Simulation summary

hybrid DFT (HSE06) gives Ru3Al5 (I4mm) (remark: doubtful: it includes the strain energy of another functional's geometry) a formation energy of -0.58 eV per atom.
DFT (LDA) gives LiBaBO3 (C2/m) (remark: doubtful: it includes the strain energy of another functional's geometry) a formation energy of -2.81 eV per atom.
r2SCAN-L predicts that ordered AlP0.4As0.4Sb0.2 (R3m) has a formation energy of -0.54 eV per atom.
RPA@r2SCAN predicts that NbV2Au3 (P4/mmm) has a formation energy of -0.01 eV per atom.
Experiment gives Mg2Ge (Fm-3m) a formation enthalpy of -120 kJ/mol (most negative of the published measurements). DFT (LDA) gives dimagnesium germanide (P4/nmm) (remark: doubtful: it includes the strain energy of another functional's geometry) a formation energy of -0.22 eV per atom.
DFT (r2SCAN) gives TaSnSi2CGe3 (Cm) a formation energy of 0.38 eV per atom.
hybrid DFT (HSE06) predicts that Ti2PtAu (Cmmm) (remark: doubtful: it includes the strain energy of another functional's geometry) has a formation energy of -0.63 eV per atom.
hybrid DFT (HSE06) predicts that Ag2ZnGeS3Te (Cm) has a formation energy of -0.40 eV per atom.
RPA@r2SCAN gives AuInS2 (P-4m2) a formation energy of -0.39 eV per atom.
DFT (LDA) gives ordered Cs0.5Rb0.5LiS (P4mm) a formation energy of -1.35 eV per atom.
DFT (r2SCAN) predicts that AgIn2SbS2 (I-4m2) has a formation energy of -0.39 eV per atom.
SCAN predicts that CaCuAl (I4/mmm) (remark: doubtful: it includes the strain energy of another functional's geometry) has a formation energy of -0.30 eV per atom.